DFT results

formula & space group & case & method & remark & result & experimental value \\
\hline
Sc2CO & R-3m, rhombohedral & - & HSE06 hybrid DFT & - & calculated electronic band gap 1.3 eV & - \\
HfZrPt2Pd4 & P4/mmm, tetragonal & - & r2SCAN meta-GGA & - & ΔE_f -1.0 eV/atom & - \\
Co2PtNi2Al3 & Pmm2, orthorhombic & - & DFT-LDA & doubtful: it includes the strain energy of another functional's geometry & ΔE_f -0.5 eV/atom & - \\
Sc5SbBi4 & Immm, orthorhombic & - & PET-OMat-S (machine-learned potential) & - & bulk elastic modulus 58 GPa & - \\
Sn3PbTe4 & Pm-3m & at 3 GPa & DFT (PBEsol) & - & volume 30 Å3/atom & - \\
Ni2MnGa & I4/mmm, tetragonal & at 15 GPa & PBEsol+SOC & - & net spin moment 1.0 μB per atom & Ni2MnGa (martensite) at ambient pressure: saturation moment per atom 1 μB (approximate, read from composition map) \\
GaSbO4 & C2/m, monoclinic & [010], [001] shear strain component = +2.25% & GW (G0W0@r2SCAN) & - & calculated lowest direct band-gap energy E_dir 3.915 eV & - \\
ZrTiSn2Se2 & P4mm, tetragonal & at 1 GPa & r2SCAN meta-GGA & - & lattice parameter a 3.921 Å; lattice parameter c 8.210 Å; ρ 7.031 g/cm³; avg. NN distance r_NN 2.769 Å; minimum distance from Ti to its nearest neighbors 2.733 Å; d_max from Ti to its first coordination shell 2.975 Å & - \\
MnS & I-4m2, tetragonal & - & v2-sregTM & - & net spin moment 0.0 μB per atom & - \\
C6H14Se5 & C2, monoclinic & at 3 GPa & MS-B86bl & doubtful & hole effective mass (harmonic mean over directions) 1.377 mₑ & - \\
Na2CrF6 & P-3, trigonal & - & r2SCAN meta-GGA & - & calculated E_CBM − E_VBM over the mesh k-points only (may exceed the true E_g, taken as 0 if below 0.1 eV) 0.57 eV & - \\
Ge7SiC8 & R3m, rhombohedral & at 1.5 GPa & GFN1-xTB (tight binding) & - & average DOS within approximately ±0.4 eV of the Fermi level 0.187 states/eV per atom & - \\
MgSc3Se & Cmmm, orthorhombic & - & DFT (PBEsol) & - & volume 24 Å3/atom & - \\
LuWO4 & C2/c, monoclinic & - & vdW-DF & - & average DOS within approximately ±0.4 eV of the Fermi level 0.482 states/eV per atom & - \\
Fe3Au5CoNi & Pm, monoclinic & in the Fe3Pt5CoNi lattice & DFT (PBEsol) & - & net spin moment 1.1 μB per atom & - \\
NaInAs & C2/m, monoclinic & (001) plane strained biaxially by +1% & HSE06 hybrid DFT & - & average DOS within approximately ±0.2 eV of the Fermi level 0.021 states/eV per atom & - \\
MgHgGe2P4 & I-4, tetragonal & - & MS-PBEl & - & calculated lowest direct band-gap energy E_dir 1.284 eV & - \\
SbO2 & I4_1/amd, tetragonal & in the BiO2 lattice & DFT-LDA & - & average DOS within approximately ±0.2 eV of the Fermi level 0.207 states/eV per atom & - \\
Na2Ba2UO2S4 & P-1, triclinic & +1.2% [001] uniaxial strain & DD-r2SCANH & - & calculated electronic band gap 3.3 eV & - \\
cubic Laves phase PuRu2 & - & - & DFT (PBEsol) & - & volume 17 Å3/atom & volume 17.38 Å³/atom (diffraction) \\
zinc-blende GaN & F-43m & +1.6% uniaxial strain along [110] & DFT (PBEsol) & - & hole effective mass (harmonic mean over directions) 0.377 mₑ; ΔE vs. the undeformed cell 2.449 meV per atom; uniaxial stress (tension positive) 4.277 GPa & unstrained GaN (wurtzite, P63mc): hole mass 0.8 m_e \\
CrMoRu6 & P-6m2, hexagonal & +3% [11-20] uniaxial strain & HSE06 hybrid DFT & doubtful: the cell may not be fully relaxed & average DOS within approximately ±0.2 eV of the Fermi level 0.806 states/eV per atom & - \\
MnTiF6 & P-1, triclinic & - & PET-OMat-S (machine-learned potential) & - & volume 16 Å3/atom & - \\
CuAl & Cmcm, orthorhombic & - & SG4 & - & volume 13 Å3/atom & CuAl (C2/m): volume 14.03 Å³/atom (diffraction) \\
C8H19AlCl2N2 & P2_1, monoclinic & - & HSE06+D3 & - & electron effective mass m* 1.04 mₑ & - \\
Pd12AuGe3 & P4/mmm, tetragonal & - & DFT (PBEsol) & - & reflectance at 589 nm 64.62 %; refractive index at a wavelength of 589 nm 3.193; imaginary refractive index (589 nm) 4.303; refractive index at a wavelength of 193 nm 1.331; imaginary refractive index (193 nm) 1.710 & - \\
niccolite (NiAs) & - & (10-10) biaxial strain, ε_∥ = +3%, ε_⊥ = 0 & PET-OMat-S (machine-learned potential) & without LO-TO splitting & highest optical phonon frequency at Γ 224 1/cm & - \\
B2 NiGa & Pm-3m, cubic & - & PET-OMat-S (machine-learned potential) & - & volume 12 Å3/atom & volume 12.09 Å³/atom (diffraction) \\
Pt2GeSi2 & P63/mmc & on the lattice of Pt2SnSi2 & DFT-LDA & - & average DOS within approximately ±0.2 eV of the Fermi level 0.377 states/eV per atom & - \\
Nb6MnMg & Pm-3, cubic & -1.6% [111] uniaxial strain & r2SCAN meta-GGA & - & ΔE vs. the undeformed cell 0.941 meV per atom; uniaxial stress (tension positive) -1.107 GPa & - \\
Al5NPAs3 & R3m & at 6 GPa & optPBE-vdW & - & volume 19 Å3/atom & - \\
Sr3Ga2O6 & R-3c, rhombohedral & - & DD-r2SCANH & - & calculated electronic band gap 5.1 eV & - \\